Simulation summary

crystal	symmetry	system	method	remark	result	measured
PtPdSi2	P21/m	-	DFT-LDA	-	density of states N(E) averaged over approximately EF ± 0.2 eV 0.237 states/eV per atom	-
SnPbSi6	R3m	-	r2SCAN meta-GGA	doubtful: the gap is so narrow that the bands may be crossed or inverted	computed Eg^dir 0.234 eV	-
α-elemental iron	-	-	DFT (PBE)	-	magnetic moment per atom 2.19 μ_B/atom	saturation moment per atom 2.22 μB (from saturation magnetisation)
Cr3Re3C	Fd-3m	-	DFT (PBE)	-	computed gap between occupied and unoccupied bands at the sampled k-points (may overestimate the band gap, reported as 0 below 0.1 eV) 0.00 eV	-
ZnPbO2	P4mm	-2% [100] uniaxial strain	rev-vdW-DF2	-	energy relative to the unstrained structure 0.148 meV atom⁻¹; longitudinal stress in uniaxial tension (+) or compression (−) -0.164 GPa	-
TiSnS4	Imma	-0.5% [010] uniaxial strain	DFT (PBE)	-	a-axis lattice constant 6.981 Å; unit-cell edge length b 7.398 Å; cell length c 10.41 Å; density ρ 3.642 g/cm^3; mean nearest-neighbor separation 2.481 Å; minimum first-shell distance around Ti 2.442 Å	-
Ta2NbW2C5	R-3m	(0001) biaxial strain, ε = +3%	SCAN	-	density of states N(E) averaged over approximately EF ± 0.2 eV 0.380 states/eV per atom	-
cobalt sulphate	Cmcm	at 1.5 GPa	PET-OMat-S (machine-learned potential)	without LO-TO splitting	ω_max(Γ) 1160 1/cm	-
L11 NiCu	-	(0001) biaxial strain, ε = +1%	DFT-LDA	-	Fermi velocity averaged over the Fermi surface 3.447 10⁵ m/s; largest atomic spin magnetic moment 0.000 μB	-
SnMoS4	P-6m2	-	PBE+D3(BJ)	-	average volume per atom 19.4 Å3/atom	-
paraelectric caesium dihydrogen phosphate	-	[001] axis strained by -4.5%, remaining dimensions unchanged	DFT (PBEsol)	-	wavenumber of the lowest-lying optical phonon at the Brillouin zone centre (negative if imaginary) -373.2 1/cm; direction-averaged optical dielectric constant 2.518; n_avg (long-wavelength limit, mean over directions) 1.587	unstrained CsH2PO4 (P21/m): refractive index 1.524 (at 589 nm, greatest principal value, optical microscopy)
CuBiAsCl	P3m1	-	PBE+D3(BJ)	-	E_form -0.18 eV/atom	-
ScCoSi	Pnma	[100] axis strained by -2.25%, remaining dimensions unchanged	MACE-MPA-0 (machine-learned potential)	-	energy relative to the unstrained structure 5.515 meV atom⁻¹; longitudinal stress in uniaxial tension (+) or compression (−) -5.488 GPa	-
KLaHfTiO6	F-43m	at 6 GPa	DFT (PBEsol)	doubtful	harmonic mean of the directional hole effective masses 1.251 m_e	-
Fe3Pt4Ni5	Amm2	-	DFT (PBEsol)	-	E_form -0.15 eV/atom	-
Sr2ZrTiO6	P4mm	-	DFT (PBE)	-	computed band gap Eg 2.62 eV	-
CdZnS2	P3m1	-	LDA (VWN)	-	computed band gap Eg 1.07 eV	-
cerium hexaboride	Pm-3m	-	DFT (PBE)	-	largest atomic spin magnetic moment 0.687 μB	ordered moment 0.7 μB (CaB6 type, for Ce, 1.3 K)
LuPtBi	F-43m	keeping the LaPtBi lattice	r2SCAN meta-GGA	-	density of states N(E) averaged over approximately EF ± 0.2 eV 0.116 states/eV per atom	-
Al2PAs	P3m1	+1.5% uniaxial strain along [11-20], other dimensions held	DFT-LDA	-	mean nearest-neighbor separation 2.385 Å; minimum first-shell distance around As 2.419 Å; first-shell As bond distance (max.) 2.442 Å	-
HfZr2TiO8	Pm	-	TPSS	-	computed Eg^dir 3.101 eV	-
WMoTe4	Pmmn	-	rVV10	doubtful	harmonic mean of the directional hole effective masses 1.420 m_e	-
Sn2C3Si3	Cm	+0.75% uniaxial strain along [001]	WC	-	density of states N(E) averaged over approximately EF ± 0.2 eV 0.149 states/eV per atom	-
H2PbCr2As2O10	C2/m	-	r2SCAN meta-GGA	-	largest atomic spin magnetic moment 2.882 μB	-
HfZrCSe	R3m	(0001) biaxial strain, ε = +2.4%	DFT (PBEsol)	-	energy relative to the unstrained structure 17.08 meV atom⁻¹; mean in-plane stress σ∥ (positive = tensile) 7.080 GPa	-
CsK3Cl4	Pm-3m	(001) biaxial strain, ε = -0.8%	CHGNet 0.3.0 (machine-learned potential)	-	average volume per atom 35.0 Å3/atom	-
Cr2PI	Pmn21	-1% [001] uniaxial strain	DFT (PBE)	-	a-axis lattice constant 3.789 Å; unit-cell edge length b 6.700 Å; cell length c 6.252 Å; density ρ 5.479 g/cm^3; mean nearest-neighbor separation 2.558 Å; minimum first-shell distance around Cr 2.421 Å	-
TaAl	P4/mmm	-	SCAN	-	wavenumber of the lowest-lying optical phonon at the Brillouin zone centre (negative if imaginary) 215.2 1/cm	-
InGaAlP3	P3m1	-1.5% uniaxial strain along [1-100]	DFT (PBE)	-	a-axis lattice constant 3.958 Å; cell length c 9.834 Å; density ρ 3.751 g/cm^3; mean nearest-neighbor separation 2.403 Å; minimum first-shell distance around P 2.373 Å; first-shell P bond distance (max.) 2.575 Å	-
Co2AlNi	P-6m2	-	DFT (PBEsol)	-	density of states N(E) averaged over approximately EF ± 0.2 eV 1.220 states/eV per atom; Fermi velocity averaged over the Fermi surface 1.881 10⁵ m/s; spin polarisation near the Fermi level -63.12 %; largest atomic spin magnetic moment 1.411 μB	-
GeSiN2O	Cc	(001) biaxial strain, ε = +0.5%	DFT (PBEsol)	-	average volume per atom 13.0 Å3/atom	-
δ′-dititanium nitride	-	(001) biaxial strain, ε = +2%	DFT (PBEsol)	-	average volume per atom 12.7 Å3/atom	unstrained Ti2N (I41/amd): volume 12.58 Å³/atom (diffraction)